Simulation summary

1. Ir2Ga3 in Pbcn: DFT-r2SCAN net magnetization 0.0 μB per atom
2. orthorhombic strontium metaplumbate in Pnma, #62: DFT-HSE06 heat of formation -1.7 eV atom⁻¹; vs experiment: formation enthalpy = -949.4 kJ/mol (powder, 298.15 K, isoperibol solution calorimetry in 6M HCl)
3. SnPt₂Zn₂O₈ in Pnnm, #58, temperature: 300: DFT-PBEsol maximum directional κ_lat at T = 300 K from the phonon BTE with PBEsol force constants 26.29 W/mK, average lattice thermal conductivity of the isotopically pure crystal at 300 K (BTE, PBEsol) 14.02 W/mK, 4ph share of the total scattering rate of heat-carrying phonons in a PBEsol phonon BTE calculation at 300 K 9.9 %, phonon mean free path at 50% cumulative lattice thermal conductivity at 300 K (BTE, PBEsol) 88.9 nm, a-axis lattice thermal conductivity at 300 K (BTE, PBEsol) 6.19 W/mK, lattice thermal conductivity along the b axis at 300 K from the Boltzmann transport equation with PBEsol 8.88 W/mK
4. chromium orthoniobate in I4₁md, #109, gap: HSE06, wavelength: 193, thickness: 500: r2SCAN+U calculated E_P at the smallest direct gap 0.00 eV
5. PdCuTe₂I in Pnma, #62: DFT-r2SCAN crystallographic density D_x 7.02 g cm⁻³, decomposition energy ΔE_d (compound minus competing phases) 52 meV/atom, cohesive energy 2.99 eV atom⁻¹, total DOS at the Fermi energy 0.08 per eV per atom
6. tungsten monophosphide in P6₃/mmc, #194: the Boltzmann equation for a metal (on r2SCAN's electron-phonon coupling, with PBEsol's spin-orbit correction) electron mean free path λ at 300 K (r2SCAN, with any SOC correction) 5.1 nm, phonon-limited electrical resistivity at 300 K (r2SCAN, including any spin-orbit correction) 22.18 μΩ cm, resistivity of a square wire of width 8 nm at 300 K 20.3 μΩ cm, Drude momentum relaxation time of electrons at 300 K in r2SCAN, with any spin-orbit coupling correction included 6.2 fs, ratio of worst-direction to best-direction resistivity in r2SCAN, after any SOC correction 2.21, r2SCAN electron-phonon resistivity at 300 K in the lowest-resistivity direction, including any SOC correction 14.08 μΩ cm
7. ZnPt2O5 in Pnma, temperature: 300: DFT-r2SCAN c-axis κ_lat at 300 K from first-principles Boltzmann transport (r²SCAN) 3.93 W/mK
8. yttrium molybdate in P1̄, #2: DFT-r2SCAN heat of formation -2.7 eV atom⁻¹